MoAg2I4O14 [No. 15] / optB86b-vdW / lattice parameter a 12.378 angstrom / b lattice parameter 5.673 angstrom / c lattice constant 17.396 angstrom / lattice angle β 98.97 deg
monoclinic Mo2FeBi3O12 / BLYP / lattice parameter a 17.297 angstrom / b lattice parameter 12.124 angstrom / c lattice constant 5.412 angstrom / lattice angle β 107.67 deg
distorted-rutile NbO2 [No. 88] / LAK / lattice parameter a 13.842 angstrom / c lattice constant 6.052 angstrom [lab value: a = 13.7, c = 5.987 Å (low-temperature tetragonal, 298 K)]
wolframite NbInO4 / HSEsol / lattice parameter a 4.816 angstrom / b lattice parameter 5.739 angstrom / c lattice constant 5.102 angstrom / lattice angle β 91.04 deg [lab value: a = 4.836, b = 5.771, c = 5.144 Å (powder X-ray diffraction, on the paper's own axes)]
L21 GaFeCo2 / BLYP / lattice parameter a 5.806 angstrom [lab value: a = 5.737 Å (L2_1)]
Fe14Y2B [No. 136] / DFT (PBE) / lattice parameter a 8.713 angstrom / c lattice constant 11.912 angstrom [lab value: a = 8.75, c = 12.04 Å (tetragonal, X-ray diffraction)]
Nb2K4S11 [No. 29] / r2SCAN+rVV10 / lattice parameter a 13.093 angstrom / b lattice parameter 7.417 angstrom / c lattice constant 17.830 angstrom [lab value: a = 13.107, b = 7.471, c = 17.966 Å (293 K, diffraction, on the paper's own axes)]
Sn2P2Se6 [No. 14] / rev-vdW-DF2 / lattice parameter a 6.907 angstrom / b lattice parameter 7.632 angstrom / c lattice constant 11.678 angstrom / lattice angle β 124.69 deg [lab value: a = 6.81, b = 7.679, c = 11.706 Å (diffraction structure determination, on the paper's own axes)]
SmCsGeSe4 [No. 19] / DFT (PBEsol) / lattice parameter a 6.711 angstrom / b lattice parameter 7.019 angstrom / c lattice constant 18.263 angstrom [lab value: a = 6.707, b = 7.067, c = 18.334 Å (298 K, diffraction, on the paper's own axes)]
HfB2O5 [No. 14] / PBE0 / lattice parameter a 4.386 angstrom / b lattice parameter 6.896 angstrom / c lattice constant 8.960 angstrom / lattice angle β 90.65 deg [lab value: a = 4.385, b = 6.906, c = 8.976 Å (X-ray diffraction, on the paper's own axes)]
SbF3 [No. 40] / DFT-LDA / lattice parameter a 7.048 angstrom / b lattice parameter 7.128 angstrom / c lattice constant 4.549 angstrom [lab value: a = 7.26, b = 7.46, c = 4.95 Å (diffraction, on the paper's own axes)]
KNb3O8 [Cmcm] / BEEF-vdW / lattice parameter a 3.819 angstrom / b lattice parameter 21.770 angstrom / c lattice constant 9.125 angstrom [lab value: a = 3.799, b = 21.16, c = 8.903 Å (diffraction, on the paper's own axes)]
orthorhombic CrAs / OFR2 / lattice parameter a 5.521 angstrom / b lattice parameter 3.634 angstrom / c lattice constant 6.138 angstrom [lab value: a = 5.652, b = 3.465, c = 6.209 Å (powder X-ray diffraction, on the paper's own axes)]
o-LiBH4 / DFT (PBE) / lattice parameter a 7.507 angstrom / b lattice parameter 4.391 angstrom / c lattice constant 6.495 angstrom
Ru2CeSi2 [No. 139] / r2SCANh / lattice parameter a 4.204 angstrom / c lattice constant 9.815 angstrom [lab value: a = 4.197, c = 9.797 Å (body-centred tetragonal ThCr2Si2 type, diffraction)]
LaCsP4O12 [No. 4] / PBE0 / lattice parameter a 7.275 angstrom / b lattice parameter 9.352 angstrom / c lattice constant 8.911 angstrom / lattice angle β 99.34 deg